Simulation summary

## VWC2 (R-3m, No. 166)
PET-MAD-S 1.6 (machine-learned potential) results
volume: 9.7 Å³/atom

## TaNb7N8 (P2/m, No. 10)
GGA-PBEsol results
volume: 10.5 Å³/atom

## BaMoP2O8 (C2/m), +2% uniaxial strain along [001]
MACE-MPA-0 (machine-learned potential) results
volume: 15.1 Å³/atom
observed: unstrained BaMoP2O8 (C2/m): volume = 14.06 Å³/atom (diffraction)

## GaAlP2 (P3m1, No. 156), at a pressure of 5 GPa
MACE-MPA-0 (machine-learned potential) results
volume: 19.9 Å³/atom

## 2H-copper scandium oxide
CHGNet 0.3.0 (machine-learned potential) results
volume: 13.0 Å³/atom
observed: volume = 12.78 Å³/atom (11 K, diffraction)

## W (P63/mmc)
GGA-PBE results
volume: 16.4 Å³/atom
observed: W (Im-3m): volume = 15.85 Å³/atom (298 K, diffraction)

## AgGaSeTe (Cm)
r²SCAN results
volume: 23.4 Å³/atom

## TiWO5 (Pmn2_1, No. 31), under biaxial strain of +2.4% in the (001) plane
GGA-PBE results
volume: 13.9 Å³/atom

## In5GaP6 (P-4m2)
PET-MAD-S 1.6+D3(BJ) (machine-learned potential) results
volume: 24.4 Å³/atom

## KNa3Ga6 (I4mm), at 4.5 GPa
PET-OMat-S (machine-learned potential) results
volume: 22.3 Å³/atom

## Y2CdZrO6 (P2_1/c, No. 14), -3% [100] uniaxial strain
GGA-PBE results
volume: 13.9 Å³/atom

## Ti3VSi8 (C222, No. 21), under biaxial strain of +1% in the (001) plane
GGA-PBEsol results
volume: 13.7 Å³/atom

## delta2-molybdenum mononitride, under biaxial strain of +1.5% in the (0001) plane
GGA-PBEsol results
volume: 10.0 Å³/atom
observed: unstrained MoN (P63mc): volume = 10.01 Å³/atom (diffraction)

## In3BSb2P2 (Cmm2, No. 35), at a pressure of 3 GPa
GGA-PBEsol results
volume: 24.1 Å³/atom

## CsCl-type ruthenium aluminide
rev-vdW-DF2 results
volume: 13.5 Å³/atom
observed: volume = 13.39 Å³/atom (diffraction)

## ZrTiSe4 (P2/m, No. 10), under biaxial strain of +1.5% in the (100) plane
LDA results
volume: 22.4 Å³/atom
observed: unstrained ZrTiSe4 (P2/m): volume = 23.13 Å³/atom (diffraction)

## Sr (Im-3m)
GGA-PBEsol results
volume: 51.2 Å³/atom
observed: Sr (Fm-3m): volume = 56.32 Å³/atom (diffraction)

## In2Al3P2As3 (R3m, No. 160), at a pressure of 8 GPa
r²SCAN results
volume: 21.9 Å³/atom

## MgLa2TiO6 (P4/mmm, No. 123)
SevenNet-l3i5 (machine-learned potential) results
volume: 12.2 Å³/atom
observed: MgLa2TiO6 (P21/c): volume = 12.10 Å³/atom (diffraction)

## Zr2NbWC4 (C2/m, No. 12), +1.2% [100] uniaxial strain
r²SCAN results
volume: 11.9 Å³/atom

## nickel germanide (NiGe) (Pm-3m, No. 221)
GGA-PBE results
volume: 13.1 Å³/atom
observed: NiGe (Pnma): volume = 13.40 Å³/atom (diffraction)

## trigonal Se (P3221), +0.8% biaxial strain in the (0001) plane
r²SCAN+D3(BJ) results
volume: 26.9 Å³/atom
observed: unstrained Se (P3121): volume = 26.10 Å³/atom (diffraction)

## Fe5CoNi4 (P2/m, No. 10)
GGA-PBEsol results
volume: 10.7 Å³/atom

## ZrMoN2 (P-6m2, No. 187), at a pressure of 5 GPa
PET-OMat-S (machine-learned potential) results
volume: 10.7 Å³/atom

## zinc-blende CdTe (F-43m)
r²SCAN+D3(BJ) results
volume: 34.4 Å³/atom
observed: volume = 34.01 Å³/atom (diffraction)

## WReO6 (P4/mmm, No. 123)
vdW-DF-cx results
volume: 13.5 Å³/atom

## Fe4CoPt2Ni (Cm, No. 8), under biaxial strain of -0.75% in the (001) plane
PET-OMat-S (machine-learned potential) results
volume: 12.6 Å³/atom

## GaAl2N3 (P6_3mc, No. 186)
LDA results
volume: 10.6 Å³/atom

## NiSi3P4 (I-42m)
LDA results
volume: 17.0 Å³/atom
observed: volume = 17.22 Å³/atom (diffraction)

## InVTe3 (P3m1, No. 156), under biaxial strain of +1% in the (0001) plane
PBE+D3(BJ) results
volume: 29.8 Å³/atom

## Y2Ru3Ni (R-3m), +1% biaxial strain in the (11-20) plane
PET-OMAD-S (machine-learned potential) results
volume: 16.7 Å³/atom

## W6RhPt (P4/mmm, No. 123), under biaxial strain of -1% in the (001) plane
MACE-MPA-0 (machine-learned potential) results
volume: 15.5 Å³/atom